Experiment gives AgF (Fm-3m) a formation enthalpy of -204.6 kJ/mol (298 K). At the r2SCAN level, rock-salt argentous fluoride shows a ΔHf of -1.14 eV/atom. In experiments on YAl2 (Fd-3m), a = 7.861 Å (Cu2Mg type). At the rVV10 level, cubic yttrium dialuminide in Fd-3m shows a lattice parameter a of 7.867 Å. Measurements on ZnMoO4 (P-1) find an optical gap of 3.96 eV (roughly, as the cut-off of a 2 mm thickness, at an unstated temperature, by optical transmission, on a single crystal). At the BLYP level, triclinic zinc molybdenum oxide shows a theoretical band gap of 3.52 eV. Experiment gives CuFeO2 (R-3m) a volume of 11.41 Å³/atom (diffraction). At the PBE level, delafossite copper(I) ferrite in R-3m shows a cell volume per atom of 11.6 Å³ per atom. At the optB86b-vdW level, Rb2Zn3(SeO3)4 in P21/c shows a lattice parameter a of 14.263 Å, a unit-cell edge length b of 6.968 Å, a c-axis length of 14.623 Å and a unit-cell angle β of 93.71 deg. According to r2SCAN+D4, YSi2 in P6/mmm has a ΔHf of -0.57 eV/atom. In the lab, IrSb3 (Im-3) shows a volume of 24.73 Å³/atom (diffraction). At the r2SCAN+D3 level, skutterudite iridium triantimonide shows a cell volume per atom of 25.0 Å³ per atom. According to r2SCAN0, tetragonal MnNa2Ge2Se6 in I4/mcm (remark: in its own antiferromagnetic order) has a magnetization M of 0.00 μB per atom. Experiment gives TmPt2 (Fd-3m) a volume of 17.97 Å³/atom (diffraction). At the r2SCAN+rVV10 level, TmPt2 in Fd-3m shows a cell volume per atom of 18.0 Å³ per atom. Measurements on Bi12GeO20 (I23) find a = 10.146 Å (body-centred cubic). At the MS2 level, Bi12GeO20 in I23 shows a lattice parameter a of 10.131 Å. At the DD-RSH-CAM with spin-orbit coupling level, LiSrAl3N4 in P-1 (on the r2SCAN structure) shows a theoretical minimum direct band gap of 5.20 eV. According to revTPSS, KInS2 in C2/c has a theoretical minimum direct band gap of 2.35 eV. As measured, Ag2KPS4 (I-42m) has a band gap of 2.92 eV (powder, optical absorption edge). At the r2SCAN0 level, tetragonal Ag2KPS4 in I-42m (with r2SCAN cell and atomic positions) shows a theoretical band gap of 3.25 eV. Measurements on PbBiO2Cl (Cmcm) find an optical gap of 2.45 eV (at an unstated temperature, by diffuse reflectance, on a powder). At the LDA level, PbBiO2Cl in Cmcm shows a theoretical band gap of 1.92 eV. According to r2SCANh, CeRu4Sb12 in Im-3 has a Ce spin magnetic moment ms of 1.05 μ_B. At the PBEsol, at 300 K with vibrations, on the crystal relaxed again in that level, hexagonal titanium aluminium carbide 312 in P63/mmc shows a cell volume per atom of 12.5 Å³ per atom. In the lab, CuB2O4 (I-42d) shows a refractive index of 1.75 (at 589 nm) and a size of the birefringence of 0.0031 (at 800 nm, 293 K, static birefringence at the 1.55 eV probe energy). According to B3LYP, copper metaborate CuB2O4 (remark: of the electrons alone, at long wavelengths) has an optical index n of 1.80 and a birefringence magnitude of 0.0268. When Li2O (Fm-3m) is measured, the volume is 8.23 Å³/atom (diffraction). At the LAK level, α-dilithium oxide shows a cell volume per atom of 8.1 Å³ per atom. At the vdW-DF-cx level, V2CAs MAX phase shows a V spin magnetic moment ms of 0.00 μ_B. At the B3LYP level, orthorhombic molybdenum boron carbide in Cmcm shows a second-order elastic constant C33 of 586 GPa, a second-order elastic constant C44 of 163 GPa and a second-order elastic constant C66 of 176 GPa. In the lab, MnPt (P4/mmm) shows a volume of 13.79 Å³/atom (diffraction). According to r2SCAN, L10 platinum manganese has a cell volume per atom of 15.1 Å³ per atom. When MnO (Fm-3m) is measured, a = 4.445 Å (rock salt, 299 K, X-ray diffraction). At the r2SCAN+rVV10 level, rock-salt manganous oxide shows a lattice parameter a of 4.399 Å. As measured, KBr (Fm-3m) has a zone-centre LO phonon of 163 cm⁻¹ (rock-salt, single crystal, from assignment of second-order Raman spectra). According to HSEsol, NaCl-type potassium bromide has a maximum Gamma-point phonon wavenumber with the LO-TO correction of 162 cm-1 and a LO phonon frequency at Γ of 162 cm-1. Experiment gives CrBr3 (R-3) a formation enthalpy of -432.6 kJ/mol, or -1.121 eV/atom (298.15 K). According to PBE0, rhombohedral chromic bromide in R-3 has a ΔHf of -1.11 eV/atom. At the r2SCANh level, EuVO4 in I41/amd (on the r2SCAN structure) shows a theoretical minimum direct band gap of 2.25 eV. According to diffusion Monte Carlo, K2O2 in Cmce (on the r2SCAN structure) has an atomization energy per atom of 2.96 eV/atom. Experimentally, Pb7O4(BO3)Br3 (C2/c) has a volume of 21.17 Å³/atom (293 K, diffraction). At the revPBE+D3 level, Pb7O4(BO3)Br3 in C2/c shows a cell volume per atom of 21.5 Å³ per atom. When Fe3O4 (Fd-3m) is measured, the saturation moment per atom is 0.586 μB (inverse spinel, low temperature). According to HSE06, cubic triiron tetraoxide has a magnetization M of 0.57 μB per atom. In the lab, La2O3 (C-form, Ia-3) shows an optical gap of 5.6 eV (film, onset of strong absorption, UV absorption edge). According to r2SCAN0, cubic lanthanum sesquioxide in Ia-3 has a theoretical band gap of 5.86 eV. Measurements on NbN (Fm-3m) find a bulk modulus of 319 GPa (on a polycrystal). According to r2SCAN, δ-niobium(III) nitride has a bulk modulus of 325 GPa. In the lab, OsP2 (Pnnm) shows an optical gap of 1.2 eV (ceramic, 298 K, diffuse reflectance). According to HSE06, marcasite-type OsP2 in Pnnm has a theoretical band gap of 1.44 eV. As measured, TlSe (I4/mcm) has a = 8.04, c = 7.01 Å (TlSe type). According to OFR2, tetragonal TlSe in I4/mcm has a lattice parameter a of 7.997 Å and a c-axis length of 7.009 Å.